Simulation summary

When ZnCdSSe (space group Pm, No. 6) (under uniaxial strain of -2% in the [010] direction) is calculated with PBEsol, the harmonic mean of the directional hole effective masses is 0.230 m₀.
When Cs2InGaSe4 (space group I-42m) is calculated with PBEsol, the mass per unit volume is 5.087 g/cm^3, the avg. NN distance r_NN is 2.733 angstrom, the lattice constant a is 8.504 angstrom, the cell length c is 6.918 angstrom and the mean Cs-site bond distance (CN = 10) is 3.615 angstrom.
When CuPt-type In0.5Ga0.5As (-1.5% (0001) biaxial strain) is calculated with PBE (remark: without LO-TO splitting), the highest Γ-point phonon frequency is 240 1/cm.
When CoNiAl2 (space group P4/mmm) (-1.2% biaxial strain in the (110) plane) is calculated with LAK, the mean density of states in a window of roughly ±0.2 eV centred on E_F is 0.265 states/eV per atom, the mean Fermi speed is 7.193 10⁵ m/s, the spin polarization near E_F is 14.37 % and the maximum local spin moment is 1.162 μB.
When vanadium nitride (VN) (space group P6_3/mmc, No. 194) (-1% (0001) biaxial strain) is calculated with PBEsol (remark: without LO-TO splitting), the highest Γ-point phonon frequency is 646 1/cm.
In experiments on SiC (P63mc), the electronic permittivity is 6.78 (4-layer polytype, along c, fit to measured refractive indices) and the refractive index is 2.7 (4H). In experiments on SiC (4-layer polytype, P63mc), the size of the birefringence is 0.0543 (doped, at 584 nm, interference fringes in a prism). We ran PBEsol on 4H-silicon carbide (initial space group P63mc, form 1) and found that its lowest optical-branch frequency at the BZ center (negative for an imaginary mode) is 188.6 1/cm, its direction-averaged optical dielectric constant is 7.180, its orientationally averaged refractive index in the long-wavelength limit is 2.680 and its optical anisotropy Δn (n_e − n_o) is 0.058.
We ran PBEsol on SrCaRu2O6 (space group I-42m, No. 121) (under uniaxial strain of +1.5% in the [110] direction) and found that its magnetic moment is 0.10 μB per atom.
We ran GFN1-xTB (tight binding) on Al7N2P3As2 (space group Cm, No. 8) and found that its V/N is 18.4 Å³/atom.
When Nb6WC2N5 (space group P3m1, No. 156) ((0001) plane strained biaxially by +1.5%, remaining dimensions unchanged) is calculated with PBEsol (remark: doubtful), the strain energy per atom is 11.26 meV per atom.
We ran LDA on MgZnCu (space group Imma) and found that its mass per unit volume is 5.988 g/cm^3, its avg. NN distance r_NN is 2.597 angstrom, its lattice constant a is 4.928 angstrom, its unit cell dimension b is 4.975 angstrom, its cell length c is 6.933 angstrom and its mean Zn-site bond distance (CN = 12) is 2.682 angstrom.
Experimentally, WS2 (P63/mmc) has a highest zone-centre phonon of 438 cm⁻¹ (at 300 K, by infrared reflectance, on a pressed pellet). When WS2 (space group P63/mmc) (+1.5% uniaxial strain along [1-100]) is calculated with PBE+D3(BJ) (remark: without LO-TO splitting), the highest Γ-point phonon frequency is 436 1/cm.
When ordered Ga0.25Sc0.75N (space group Pmm2, No. 25) (at 8 GPa) is calculated with GW (G0W0 from PBE), the calculated energy gap is 2.20 eV.
We ran LDA on FeNiO2 (space group C2/m, No. 12) (under uniaxial strain of +1% in the [010] direction) and found that its calculated energy gap is 0.00 eV.
When Mg3Cu2O4Cl2 (space group I4/mmm, No. 139) is calculated with LDA, the V/N is 12.0 Å³/atom.
We ran PBE on PbZn5S3Se3 (space group P3m1, No. 156) (in the CdZn5S3Se3 lattice) and found that its harmonic mean of the directional hole effective masses is 0.734 m₀.
When Al3B5N8 (space group Pm, No. 6) (at 2 GPa) is calculated with PBE+D3(BJ), the V/N is 9.2 Å³/atom.